| Formula | Space group | System | Theory | Remark | Result | observed |
|---|---|---|---|---|---|---|
| Pt2Pb3Se2Te3 | R3m | - | PBEsol | - | volume per atom 25.7 Å3/atom | - |
| gamma′-trinickel aluminide | - | biaxial ε_∥ = +2.4%, (110) plane | EAM (force field) | - | minimum optical phonon frequency ω_min at the Γ point (imaginary modes negative) 201.7 cm⁻¹ | - |
| B1 barium monoxide | - | +2.4% [001] uniaxial strain | rev-vdW-DF2 | - | energy difference ΔE with respect to the unstrained lattice 4.283 meV per atom; applied uniaxial stress (σ > 0 for tension) 2.476 GPa | - |
| CdPb4S5 | Immm | - | PBEsol | - | volume per atom 24.5 Å3/atom | - |
| Sr2Ir2AlSi | P4mm | - | r2SCAN | - | electronic density of states near the Fermi level (within about 0.2 eV) 0.484 states/eV per atom | - |
| Li5Pd | P-62m | - | MACE-MPA-0 (machine-learned potential) | without LO-TO splitting | highest optical phonon frequency at Γ 386 cm⁻¹ | - |
| InAl2NP2 | I-4m2 | - | r2SCAN | - | calculated min. direct gap 0.682 eV | - |
| In3Al3P2Sb4 | P3m1 | - | PET-OMAD-S (machine-learned potential) | without LO-TO splitting | highest optical phonon frequency at Γ 404 cm⁻¹ | - |
| Ca4LaB3O10 | Cm | under an applied pressure of 7.5 GPa | PBEsol | - | minimum optical phonon frequency ω_min at the Γ point (imaginary modes negative) 27.97 cm⁻¹; mean high-frequency relative permittivity 3.355; static refractive index n(0) averaged over directions 1.832 | - |
| BiSbO4 | Cm | - | r²SCAN+D3(BJ) | without LO-TO splitting | highest optical phonon frequency at Γ 807 cm⁻¹ | BiSbO4 (C2/c): highest zone-centre phonon = 783 cm⁻¹ (powder, Raman) |
| RbLiGeF6 | P312 | - | AM05 | - | conduction-band effective mass 0.70 m_0 | - |
| ordered Ge0.25Si0.75 | P3m1 | - | SevenNet-l3i5 (machine-learned potential) | - | volume per atom 21.2 Å3/atom | - |
| CaAu2Ge2 | I4/mmm | - | r2SCAN | - | electronic density of states near the Fermi level (within about 0.2 eV) 0.284 states/eV per atom; ħω_p (directional average) 5.830 eV; free-carrier plasma energy in the ab plane 5.208 eV; Drude ħω_p (c-axis component) 6.909 eV; ρ_0λ averaged over transport directions 14.45 10⁻¹⁶ Ω m²; ρ_0λ within the basal plane 17.53 10⁻¹⁶ Ω m² | - |
| Be2Ta | P6/mmm | at the lattice parameters of Be2Zr | PBEsol | - | ρ_0λ within the basal plane 19.56 10⁻¹⁶ Ω m²; ρλ figure of merit for c-axis transport 7.564 10⁻¹⁶ Ω m² | - |
| HgSc2Se2Te2 | C2 | biaxial ε_∥ = -1.5%, (001) plane | r2SCAN | without LO-TO splitting | highest optical phonon frequency at Γ 284 cm⁻¹ | - |
| Au2NiGa | P4/mmm | at the lattice parameters of Ir2NiGa | PBEsol | - | electronic density of states near the Fermi level (within about 0.2 eV) 0.363 states/eV per atom; mean magnitude of the group velocity on the Fermi surface 5.845 10⁵ m/s; largest local magnetic moment (spin contribution) 0.000 μB | - |
| ordered GeS1.5Se0.5 | Pm | at the lattice parameters of Hf2S3Se | LDA | - | calculated min. direct gap 0.306 eV | - |
| TiIrRuSn | I-4m2 | - | r²SCAN+rVV10 | - | ΔE_f -0.63 eV per atom | - |
| InAlSn2 | P4/mmm | - | PBEsol | - | B_0 51 GPa | - |
| Pt9Al2In | P-3m1 | - | r2SCAN | - | C33 378.9 GPa; C44 75.99 GPa; ν (Hill average) 0.340; polycrystalline longitudinal elastic wave velocity v_l 4.481 km/s; S-wave velocity of the polycrystalline material 2.205 km/s; elastic Debye temperature θ_D 297.5 K | - |
| Co5Pt | Cmmm | - | PBEsol+SOC | - | electronic density of states near the Fermi level (within about 0.2 eV) 1.179 states/eV per atom; largest local magnetic moment (spin contribution) 1.703 μB; maximum absolute m_orb over all atomic sites 0.078 μB | - |
| Rb2TiBr2Cl4 | I4/mmm | - | MS1 | doubtful | hole effective mass m_h* harmonically averaged over directions 1.602 m_0 | - |
| WO2Cl2 (tungsten dioxydichloride) | Pmc21 | - | r²SCAN+rVV10 | doubtful | average bond length from W to its 2 closest atoms 1.760 angstrom | - |
| CsRb2LaI6 | R3 | - | rev-vdW-DF2 | - | volume per atom 54.5 Å3/atom | - |